Computed values

- rhombohedral RbSnF3 in R3m, #160: an independent-particle absorption spectrum (r²SCAN+rVV10, shifted to HSE06's gap) (remark: on HSE06's gap) Abbe number 22.1, absorption coefficient at 240 nm 21.18 per μm
- monoclinic RbCrSnSe4 in Pm, #6: r²SCAN+rVV10 density 4.70 g/cm³, energy above competing phases -1 meV/atom, cohesive energy 3.57 eV/atom
- TiOsP in P-62m: r2SCAN meta-GGA width of the hyperbolic range of photon energy 0.00 eV, chroma C* 1, lightness L* 77, redness a* 0.00, yellowness b* -1, least plasma energy over polarisations 2.00 eV
- tetragonal RuGa2 in I4/mmm, #139: r²SCAN+rVV10 magnetic moment 0.00 μB/atom
- orthorhombic LuCoSi in Pnma, #62: r2SCAN meta-GGA density 9.24 g/cm³, energy above competing phases -26 meV/atom, cohesive energy 5.29 eV/atom, states at Fermi level 0.58 per eV per atom
- orthorhombic BeSnF4 in Pmn21, #31: r2SCAN meta-GGA formation energy -2.94 eV/atom
- monoclinic CoPS in P2/m, #10: HSE06 hybrid DFT calculated band gap 0.00 eV [lab value: CoPS (pyrite-type derivative, tetragonal): band gap 0.4 eV (298 K)]
- tetragonal ordered Mg0.6Zn0.4O in I4/mmm, #139: r²SCAN, averaged at 300 K mean hole mass 0.91 mₑ
- pyrochlore Y2Ti2O7: PBE0 magnetic moment 0.00 μB/atom
- tetragonal ThPa3Co4Sn4 in I-42m, #121: r2SCAN meta-GGA resistivity at 300 K 189.7 μΩ cm
- rhombohedral Li8OF3 in R-3m, #166: r²SCAN+rVV10, from the Fermi surface mean plasma frequency 3.94 eV
- orthorhombic Sr2PdO3 in Immm, #71: r²SCAN with independent particles and r²SCAN's gap electronic permittivity by independent particles 5.37, spread of the onset of absorption between polarisations 0.20 eV
- LiCrO2 in Fd-3m: r²SCAN+U largest atomic moment 2.41 μB, magnetisation 0.00 T, lead of parallel spins over the best other order -45 meV per magnetic atom [lab value: LiCrO2 (R-3m): ordered moment 2.68 μB (for Cr, give or take 0.13)]
- cubic ordered LiMg0.5Hg0.5 in F-43m, #216: r2SCAN meta-GGA width of the clear window above the lowest plasmon 0.00 eV, width of the hyperbolic range of photon energy 0.00 eV, chroma C* 30, lightness L* 85, redness a* 19, yellowness b* 23
- monoclinic BiFeO3 in Cc, #9: r2SCAN meta-GGA largest atomic moment 3.63 μB, magnetisation 0.00 T, lead of parallel spins over the best other order -215 meV per magnetic atom [lab value: BiFeO3 (R3c): saturation magnetisation 0.0013 T (298 K, approximate, epitaxial film of an antiferromagnet); BiFeO3 (perovskite, R3c): ordered moment 3.7 μB (for Fe, neutron diffraction)]
- monoclinic Rh2S3 in P21/m, #11: r2SCAN meta-GGA density 5.67 g/cm³, cohesive energy 4.51 eV/atom [lab value: Rh2S3 (Pbcn): density 6.4 g/cm³ (298 K), cohesive energy 4.61 eV per atom]